We ran PET-MAD-S 1.6 (machine-learned potential) on tungsten diphosphide (WP2) (space group Cmc2_1, #36) (+2% uniaxial strain along [010]) and found that its strain energy E_s is 6.056 meV atom⁻¹ and its stress along the uniaxial loading direction (positive for tension) is 6.596 GPa.
When YPdGa2 (space group Cmmm) is calculated with PET-OMAD-S (machine-learned potential), the bulk elastic modulus is 93 GPa.
We ran CHGNet 0.3.0 (machine-learned potential) on Co2SrO3 (space group Cmmm, #65) (-1.6% biaxial strain in the (010) plane) (remark: doubtful: it relaxed to a cell whose proportions differ from the given one's by over 8%) and found that its strain energy E_s is 1.256 meV atom⁻¹ and its average in-plane stress (tensile positive) is -0.885 GPa.
We ran LAK on molybdenum monophosphide (MoP) (space group P-6m2, #187) and found that its ρ_0λ within the basal plane is 13.47 10⁻¹⁶ Ω m² and its c-axis resistivity scaling figure of merit (ρ_0λ) is 9.290 10⁻¹⁶ Ω m².
Experiment gives Ni (Fm-3m) a volume of 10.94 Å³/atom (293 K, diffraction). We ran DFT-PBE on nickel (Ni) (space group Fd-3m, #227) and found that its mean atomic volume is 11 Å^3/atom.
We ran HSE06@PBE on a free-standing 2D crystal of ordered Sb2Se1.5Te1.5 (+1.5% biaxial strain in its plane) and found that its theoretical smallest direct gap is 1.267 eV.
When Ge2SbScTe5 (space group P3m1, #156) is calculated with DFT-HSE06, the theoretical electronic band gap is 0.6 eV.
We ran PET-OMAD-S (machine-learned potential) on CsGeClI2 (space group Pmmm, #47) (remark: without LO-TO splitting) and found that its highest Γ-point phonon frequency is 144 cm⁻¹.
We ran DFT-PBE on NiFeVSi (space group I-4m2, #119) (at 16 GPa) and found that its mean atomic volume is 11 Å^3/atom.
When ordered W0.5Mo0.5Te2 (space group P-6m2, #187) is calculated with WC, the m_e* is 0.45 mₑ.
Experiment gives unstrained ZnS (2H, P63mc) a band gap of 3.91 eV (2 K, gap at Gamma). We ran DFT-r2SCAN on wurtzite zinc monosulfide (space group P6_3mc, #186) (+2% biaxial strain in the (0001) plane) and found that its theoretical electronic band gap is 2.7 eV.
We ran DFT-r2SCAN on WSnO5 (space group Pmn2_1, #31) (-4.5% biaxial strain in the (010) plane) (remark: doubtful) and found that its strain energy E_s is 84.21 meV atom⁻¹.